First-principles data

PBE gives B1 LiH a VRH shear modulus G of 43.58 GPa, a Hill-averaged Young's modulus of 92.67 GPa, a second-order elastic constant C11 of 82.01 GPa, a second-order elastic constant C12 of 12.04 GPa and a second-order elastic constant C44 of 50.48 GPa. As measured, LiH (Fm-3m) has a shear modulus of 35.6 GPa (powder, ultrasonic pulse-echo), a Young's modulus of 79.3 GPa (polycrystal, 298 K, 7Li isotope, Voigt average of single-crystal constants, ultrasound), a C11 of 66.8 GPa (single crystal, 298 K, 7Li isotope, adiabatic), a C12 of 15 GPa (single crystal, 298 K, natural Li isotopes, adiabatic) and a C44 of 45.9 GPa (single crystal, 298 K, 7Li isotope, adiabatic). GFN1-xTB (tight binding) predicts that CuPt-ordered Ga2PAs (R3m) has an atomic volume of 23.2 Å^3/atom. LDA gives orthorhombic CrNbS4 (Cmmm) an atomic volume of 17.8 Å^3/atom. GW (G₀W₀@PBE) predicts that tetragonal YTaO4 (P-4m2) has a theoretical bandgap of 3.81 eV. Measurements on YTaO4 (phase not stated) find an optical gap of 5.1 eV (undoped, absorption and luminescence spectra). PET-MAD-S 1.6 (machine-learned potential) gives rhombohedral WMoC (R3m) a VRH shear modulus G of 106.2 GPa, a Hill-averaged Young's modulus of 284.8 GPa, a second-order elastic constant C11 of 456.1 GPa, a second-order elastic constant C12 of 198.8 GPa, a second-order elastic constant C13 of 232.1 GPa and a second-order elastic constant C33 of 448.4 GPa. PBE predicts that Ba2Au3Sb3O8 (R32) (at 2.5 GPa) (remark: doubtful) has a minimum first-shell distance around Sb of 2.175 Å. PBEsol gives rhombohedral LaVO3 (R-3c) (+3% shear strain between [11-20] and [1-100]) a total magnetic moment per atom of 0.40 Bohr magnetons per atom. PBE+U predicts that monoclinic BaCrSiO5 (C2/c) has a ΔH_f of -2.82 eV/atom. PBEsol gives cubic MgFe2O4 (Fd-3m) (remark: not the ground state) a theoretical bandgap of 0.00 eV. vdW-DF-cx gives Mo6TlS8 (R-3) an atomic volume of 18.7 Å^3/atom. HSE06 predicts that Sc2InGaO6 (R3) (+1.5% biaxial strain in the (0001) plane, other dimensions held) has a theoretical bandgap of 4.38 eV. GFN1-xTB (tight binding) gives trigonal WSSe (P-3m1) a second-order elastic constant C33 of 80.53 GPa, a second-order elastic constant C44 of 14.54 GPa and a Voigt-Reuss-Hill Poisson ratio ν_VRH of 0.232.